* Fe2Co4InGa (P4/mmm): OFR2 (remark: doubtful: it includes the strain energy of another functional's geometry) energy of mixing from FeCo2Ga and FeCo2In in the Fm-3m structure 9.837 meV/atom
* mercurous tungstate (No. 15): PBEsol lattice constant a 8.732 Å, lattice constant b 11.53 Å, lattice constant c 4.929 Å [lab value: a = 8.73, b = 11.476, c = 4.932 Å (diffraction cell quoted from ICSD 90085, on the paper's own axes)]